1. Cu2S [P4/nmm]: r²SCAN+rVV10 formation energy -0.14 eV/atom [experiment: Cu2S (P21/c): formation enthalpy = -19 kcal/mol (crystalline, from alpha sulfur)]
2. Li2O [P4/n]: HSE06 calculated least direct gap 6.27 eV
3. LaB3O6 [P21]: r²SCAN density 5.00 g/cm³, energy above competing phases 5 meV/atom, cohesive energy 6.93 eV/atom [experiment: LaB3O6 (C2/c): density = 4.2 g/cm³ (single crystal, X-ray density, X-ray diffraction)]
4. CuScTi2S6 [R-3]: HSE06 calculated band gap 1.06 eV
5. Cs2NaInBi2 [Ibam]: PBE volume 43.2 Å³/atom
6. Tl2CuFeO5 [P-6m2]: r²SCAN magnetic moment 0.00 μB/atom
7. Cu2SnSiSe4 [Ama2]: r²SCAN density 4.85 g/cm³, energy above competing phases 164 meV/atom, cohesive energy 3.46 eV/atom
8. defect chalcopyrite CdGa2Te4 [I-4]: r²SCAN formation energy -0.47 eV/atom
9. BaYCuTe2S [Cmcm]: HSE06 calculated band gap 1.30 eV
10. GdSiI [P-3m1]: r²SCAN+rVV10 density 6.22 g/cm³, energy above competing phases -35 meV/atom, cohesive energy 4.68 eV/atom, states at Fermi level 0.26 per eV per atom
11. MgP4 [P21/c]: r²SCAN electronic permittivity by r2SCAN 8.98
12. AgAl3S5 [P1]: r²SCAN electronic permittivity by r2SCAN 4.99
13. LiZnFeV2O8 [Cm]: r²SCAN+U density 4.03 g/cm³, energy above competing phases 20 meV/atom
14. Li2VPO4F2 [P21]: a learned potential, which relaxed it where DFT didn't volume, as a learned potential alone relaxes it 10.56 Å³ per atom, formation energy, as a learned potential alone relaxes it -2.751 eV per atom, energy above rivals, as a learned potential alone relaxes it 110 meV per atom
15. V4HO5 [P2/c]: r²SCAN+U formation energy -2.06 eV/atom
16. LaCuPdO4 [C2/c]: PBE magnetic moment 0.00 μB/atom
17. YBi2O4Br [P4/mmm]: PBE volume 17.9 Å³/atom [experiment: volume = 17.10 Å³/atom (diffraction)]
18. KTeF5 [I4mm]: PBE0 calculated least direct gap 7.77 eV, density 2.29 g/cm³, energy above competing phases 38 meV/atom [experiment: KTeF5 (Pbcm): density = 3.54 g/cm³ (single crystal, X-ray density, single-crystal X-ray diffraction)]
19. Sr2CoO4 [P21]: r²SCAN+U density 4.52 g/cm³, energy above competing phases 57 meV/atom
20. RbAl2F7 [P2/c]: r²SCAN formation energy -3.74 eV/atom
21. ScNbN2 [R3m]: r²SCAN magnetic moment 0.00 μB/atom
22. MgCrF6 [R-3]: r²SCAN density 3.29 g/cm³, energy above competing phases -47 meV/atom, cohesive energy 4.48 eV/atom
23. Pb2PrI7 [P-1]: r²SCAN+rVV10 formation energy -1.04 eV/atom
24. POF3 [R3m]: r²SCAN+D4 density 2.20 g/cm³, energy above competing phases 26 meV/atom [experiment: POF3 (phase not stated): density = 1.7 g/cm³ (at the melting point)]